At the LDA level, Bi2Te2Se [R3m] (+1.6% uniaxial strain along [1-100]) shows a calculated E_g (direct) of 0.250 eV. In experiments on unstrained Bi2Te2Se (kawazulite, rhombohedral tetradymite-type, R-3m), the band gap is 0.3 eV (single crystal, 295 K, infrared reflectance with Kramers-Kronig analysis).